Calculated properties

compound; symmetry; case; method; remark; result; observed
trigonal MnCo; P3̄m1, No. 164; -; PBEsol+DMFT; -; "largest lasting moment of a d shell in the paramagnet 0.434 μB; largest instantaneous moment of a d shell 2.072 μB; mass enhancement of the quasiparticles 1.571"; -
Ga5P3As2; C2; (100) surface, 17.5 Å film; WC; -; ionization energy 4.76 eV; -
monoclinic Ba₂Zr₃O₈; C2/m, No. 12; (110) facet, film thickness 5.7 Å; HSE06; -; computed band gap 4.70 eV; -
orthorhombic ordered Hf₀.₅Zr₀.₅Ge; Pmc2₁, No. 26; (010) facet, film thickness 10.7 Å; PET-OMAD-S (machine-learned potential); -; surface energy 2.08 J/m²; -
monoclinic Sr₂PbB₃P₃O₁₅; C2, No. 5; -; HSE06; -; volume 11.8 Å³ per atom; -
HgZn2SSe2; Cm; (010) surface, 8.0 Å film; HSE06; -; computed smallest direct gap 2.329 eV; -
trigonal Ca₂Pd₉Sb₄; P3̄m1, No. 164; yttrium dopant on a calcium site (YCa), 25% Y doping; HSE06; -; density of states within about 0.4 eV of the Fermi level 0.375 states/eV per atom; -
tetragonal ScMnSi; P4/nmm, No. 129; -; MACE-MPA-0 (machine-learned potential); -; "elastic constant C44 63.27 GPa; Poisson's ratio (Hill average) 0.252"; -
monoclinic HfTiVSe₆; Cm, No. 8; -; HSE06+D3(BJ); -; magnetic moment 0.17 μB per atom; -
hexagonal Cu₃Sn₂Bi; P6₃/mmc, No. 194; -; MACE-MPA-0 (machine-learned potential); without LO-TO splitting; highest zone-center phonon 189 cm⁻¹; -
tetragonal LaTi₂Ga₄; I4/mmm, No. 139; (100) facet, film thickness 13.7 Å; HSE06; -; work function 4.35 eV; -
tetragonal Pu₂Rh₂In; P4/mbm, No. 127; (100) facet, film thickness 7.4 Å; PBEsol; -; "density of states within about 0.2 eV of the Fermi level 3.025 states/eV per atom; spin polarisation near the Fermi level 81.84 %; largest spin moment on one atom 4.881 μB"; -
rhombohedral La₂PtAl; R3m, No. 160; (112̄0) facet, film thickness 9.1 Å; HSE12; doubtful: it includes the strain energy of another functional's geometry; surface energy 1.10 J/m²; -
monoclinic Ti₂TeSe₆; C2/m, No. 12; nanosheet, 2-layer; r2SCAN+D3(BJ); -; cleavage energy 0.38 J/m²; -
hexagonal UAu₂; P6/mmm, No. 191; -; r2SCAN; not the ground state; "density of states within about 0.2 eV of the Fermi level 1.030 states/eV per atom; mean Fermi velocity 2.859 10⁵ m/s; spin polarisation near the Fermi level 31.94 %; largest spin moment on one atom 2.522 μB"; ordered moment 1 μB (for U, 2 K, magnetometry and neutron diffraction)
HfSn3S7Se; Cm; As substituting for S (site 5 of 7), 1 in 14; rVV10; doubtful: it relaxed to a cell whose proportions differ from the given one's by over 8%; "net spin moment of the cell 0.999 μB; largest spin moment on one atom 0.338 μB"; -